Calculated properties

Task: estimate the r2SCAN+D3(BJ) result for monoclinic AgNaF₂ (P2₁/m, No. 11) (-1% uniaxial strain along [100]).
Answer: theoretical bandgap energy 1.22 eV

Task: estimate the HSE06 hybrid DFT result for monoclinic MgCaPO₄F (C2/c, No. 15) (+2.25% shear strain between [100] and [010]).
Answer: theoretical bandgap energy 7.70 eV

Task: estimate the HSE06 hybrid DFT result for rhombohedral LaRbS₂ (R3m, No. 160) (on the lattice of CsLaS2).
Answer: theoretical bandgap energy 3.56 eV
In experiments on LaRbS2 (R-3m), the band gap is 3.84 eV (doped, band edge in photoluminescence excitation).

Q: What does HSE06 hybrid DFT give for hexagonal niobium monocarbide (P6̄m2, No. 187)?
A: The theoretical bandgap energy is 0.00 eV.
In the lab, NbC (Fm-3m) shows a band gap of 0 eV (a metal, no gap).

Task: estimate the HSE06 hybrid DFT result for tetragonal Pd₂BaP₂ (P4/mmm, No. 123).
Answer: theoretical bandgap energy 0.00 eV

Task: estimate the DFT-LDA result for tetragonal AlTlS₂ (I4/mcm, No. 140).
Answer: theoretical bandgap energy 0.00 eV

Task: estimate the PBEsol+SOC result for tetragonal ordered Ta₀.₅Nb₂.₅Ir (I4/mmm, No. 139).
Answer: theoretical bandgap energy 0.00 eV

Q: What does DFT-LDA give for tetragonal Al₂MnCr₃ (P4mm, No. 99)?
A: The theoretical bandgap energy is 0.00 eV.

Q: What does DD-r2SCANH give for monoclinic SiBr₂Cl (C2/m, No. 12)?
A: The theoretical bandgap energy is 7.33 eV.

Task: estimate the r2SCAN0 result for monoclinic AuRb₄HCl₂ (P2/m, No. 10) (on the lattice of Cs4AuHCl2).
Answer: theoretical bandgap energy 3.93 eV

Q: What does HSE06 hybrid DFT give for tetragonal ZnBe₂Se₂Te (I4̄m2, No. 119)?
A: The theoretical bandgap energy is 2.96 eV.

Task: estimate the AM05 result for α-tungsten(VI) oxide (P4/ncc, No. 130) (-3% uniaxial strain along [110]).
Answer: theoretical bandgap energy 1.10 eV
In experiments on unstrained WO3 (phase not stated), the band gap is 2.8 eV (orthorhombic).

Task: estimate the HSE06 hybrid DFT result for cubic TaK₃Te₄ (I4̄3m, No. 217).
Answer: theoretical bandgap energy 1.85 eV

Q: What does B1WC give for monoclinic Mg₆TeS₄Se (Cm, No. 8)?
A: The theoretical bandgap energy is 3.78 eV.

Q: What does r2SCAN meta-GGA give for Mg4Pt3AuSb4 (P-43m)?
A: The theoretical bandgap energy is 0.00 eV.

Q: What does DFT (PBEsol) give for K3ScCl6 (R-3) (+2.4% uniaxial strain along [0001], other dimensions held)?
A: The theoretical bandgap energy is 4.22 eV.

Q: What does GFN1-xTB (tight binding) give for trigonal Ge₃Si₂C (P3m1, No. 156) (-1% biaxial strain in the (10-10) plane)?
A: The theoretical bandgap energy is 0.00 eV.

Task: estimate the mBEEF result for tetragonal Sn₈RuMn₃ (P422, No. 89).
Answer: theoretical bandgap energy 0.00 eV

Q: What does HISS give for orthorhombic Ni₅CoLi₃Ge₃ (Imm2, No. 44)?
A: The theoretical bandgap energy is 0.00 eV.

Q: What does HSE06 hybrid DFT give for TlAlPAs (P3m1) (on the lattice of InAlPAs)?
A: The theoretical bandgap energy is 0.66 eV.

Task: estimate the r2SCAN meta-GGA result for beta-Sn (I41/amd) (+1.2% biaxial strain in the (100) plane).
Answer: theoretical bandgap energy 0.00 eV
Experimentally, unstrained Sn (I41/amd) has a band gap of 0 eV (a metal, no gap).

Q: What does HSE06 hybrid DFT give for rhombohedral GaZnAsS (R3m, No. 160) (+0.75% biaxial strain in the (0001) plane)?
A: The theoretical bandgap energy is 1.93 eV.

Q: What does BEEF-vdW give for tetragonal Zn₂AgMg (I4/mmm, No. 139)?
A: The theoretical bandgap energy is 0.00 eV.

Q: What does HSE12s give for monoclinic ordered In₀.₂₅Al₀.₂₅Ga₀.₅P₀.₇₅As₀.₂₅ (Pm, No. 6)?
A: The theoretical bandgap energy is 1.95 eV.

Q: What does vdW-DF-cx give for rhombohedral ordered Cd₀.₂₅Zn₀.₇₅S₀.₇₅Se₀.₂₅ (R3m, No. 160) (+1.5% shear strain between [0001] and [11-20])?
A: The theoretical bandgap energy is 1.33 eV.

Task: estimate the DD-RSH-CAM result for tetragonal Ca₂SeH₂ (I4/mmm, No. 139) (on the lattice of Sr2SeH2).
Answer: theoretical bandgap energy 3.29 eV

Q: What does AM05 give for rhombohedral Be₃HgS₃Se (R3m, No. 160)?
A: The theoretical bandgap energy is 1.29 eV.

Task: estimate the r2SCAN meta-GGA result for tetragonal Zn₂MgS₃ (P4̄m2, No. 115).
Answer: theoretical bandgap energy 3.00 eV

Task: estimate the rSCAN result for hexagonal ordered In₁.₅Al₀.₅O₃ (P6̄m2, No. 187) (+1.6% uniaxial strain along [11-20], other dimensions held).
Answer: theoretical bandgap energy 1.67 eV

Q: What does r2SCAN meta-GGA give for tetragonal Pb₄CdSSe₄ (I4̄m2, No. 119)?
A: The theoretical bandgap energy is 0.81 eV.

Task: estimate the HSE06 hybrid DFT result for tetragonal RhZrTi₂ (P4/mmm, No. 123).
Answer: theoretical bandgap energy 0.00 eV

Q: What does GW (G0W0@r2SCAN) give for monoclinic ordered Sc₀.₆Ga₀.₄N (C2/m, No. 12)?
A: The theoretical bandgap energy is 2.15 eV.